Compound  Symmetry  Case  Theory  Remark  Result  experiment
orthorhombic Mg2Fe2Se5  Pmmn, No. 59  -  r²SCAN+rVV10  -  volume 22 Å³ per atom  -
orthorhombic Ta2Ir5Si  Pbam, No. 55  -  r2SCAN  -  volume 15 Å³ per atom  -
Zn3AlAs3  P2/m  -  r²SCAN+rVV10  -  density 5.10 g/cm³; energy above competing phases 56 meV/atom; cohesive energy 2.83 eV/atom  -
Sc2Co2Pd2CdIn  P4mm  -  r2SCAN  -  largest atomic moment 1.48 μB; magnetisation 0.00 T; size of the spin polarisation at Fermi level 0.00 %; lead of parallel spins over the best other order -26 meV per magnetic atom  -
cubic LiMgAs (331)  F-43m, No. 216  -  r2SCAN  -  surface energy 0.7 J/m²  -
rhombohedral NiTh2SnF4  R3m, No. 160  -  HSE06  -  formation energy -2.8 eV per atom  -
monoclinic RuSF2  Pc, No. 7  -  r²SCAN+rVV10  -  density 4.82 g/cm³; energy above competing phases 42 meV/atom; cohesive energy 4.34 eV/atom; states at Fermi level 0.09 per eV per atom  -
orthorhombic Na3FeAs2  Ibam, No. 72  -  r²SCANh  -  theoretical band gap 1.4 eV  -
monoclinic NiCoScF7  P2_1/c, No. 14  -  r²SCAN+U  -  volume 11 Å³ per atom  -
orthorhombic Cs3SI  Pnma, No. 62  -  r2SCAN  -  net magnetic moment 0.0 μB per atom  -
Fe7Ir2  P-3m1  double counting: fixed, bands: pbesol, kelvin: 600  PBEsol+DMFT at 600 K with a fixed double counting, paramagnetic  -  paramagnet's gap by DMFT 0.0 eV; paramagnet's largest lasting local moment along one axis by DMFT 2.41 μB; largest instantaneous local moment along one axis by DMFT 2.69 μB  -
monoclinic Bi2SbSe5  P2/m, No. 10  -  r²SCAN+rVV10  -  density 6.65 g/cm³; energy above competing phases 27 meV/atom; cohesive energy 3.01 eV/atom; states at Fermi level 0.04 per eV per atom  -
Bi2Zr2O7  Fd-3m  -  r2SCAN  -  bulk modulus 166 GPa  -
trigonal K3Na(SeS)(CO3)  P31m, No. 157  -  HSE06  -  theoretical least direct gap 2.89 eV; theoretical band gap with spin-orbit coupling 2.80 eV  -
monoclinic Sb2S3 (antimony sulfide)  P2_1/m, No. 11  spin polarisation off  r²SCAN+rVV10  -  volume 25 Å³ per atom  Sb2S3 (Pnma): volume 24.22 Å³/atom (128 K, diffraction)
YMo  R-3m  -  r2SCAN  -  net magnetic moment 0.0 μB per atom  -
tetragonal Ba3MoOSe4  P4/mmm, No. 123  -  r2SCAN  -  density 6.01 g/cm³; energy above competing phases 200 meV/atom; cohesive energy 4.62 eV/atom; states at Fermi level 0.06 per eV per atom  -
orthorhombic MnAl6  -  -  r2SCAN  -  shear modulus 69 GPa; Young's modulus 165 GPa  -
triclinic Ge3As2Se3  P1, No. 1  -  r²SCAN+rVV10  -  volume 26 Å³ per atom  -
Sc2NbO5  P21/c  -  r2SCAN  -  density 4.18 g/cm³; energy above competing phases 69 meV/atom; cohesive energy 7.00 eV/atom  -
rhombohedral Fe2ScMoO6  R3, No. 146  -  r²SCAN+U  -  shear modulus 80 GPa; Young's modulus 213 GPa  -
monoclinic CaMoN3  C2/m, No. 12  -  r2SCAN  -  volume 14 Å³ per atom  -
monoclinic La2Mg3N4  C2/c, No. 15  -  r2SCAN  -  theoretical band gap 1.8 eV  -
GdBrCl  R3m  -  r²SCAN+rVV10 fit to orders  -  magnon bandwidth by the fit to orders 75 meV; Curie-Weiss temperature by the fit to orders 734 K; mean-field ordering temperature by the fit to orders 734 K  -
monoclinic Sr5Sn2Ge  P2_1/c, No. 14  -  r2SCAN  -  density 4.14 g/cm³; energy above competing phases 98 meV/atom; cohesive energy 3.07 eV/atom; states at Fermi level 0.10 per eV per atom  -
VBi3  Pnma  -  r²SCAN+rVV10  -  net magnetic moment 0.0 μB per atom  -
tetragonal Zr2IrPd5  P4/mmm, No. 123  -  r2SCAN  -  formation energy -0.8 eV per atom  -
Ni3BeSi4  R-3m  -  r2SCAN  -  density 5.21 g/cm³; energy above competing phases 6 meV/atom; cohesive energy 4.98 eV/atom; states at Fermi level 0.26 per eV per atom  -
tetragonal WFe3Co8Ga4  P4/mmm, No. 123  -  r2SCAN  -  formation energy -0.1 eV per atom  -
Ag2HfGeO5  Pna21  -  r2SCAN  -  net magnetic moment 0.0 μB per atom  -
Tl2Nb2O7 pyrochlore (210)  -  -  r2SCAN  perhaps lowered by a distortion  surface energy 0.7 J/m²  -
tetragonal CoF3 (cobalt trifluoride)  I4/mcm, No. 140  -  r²SCAN+U  -  net magnetic moment 0.0 μB per atom  -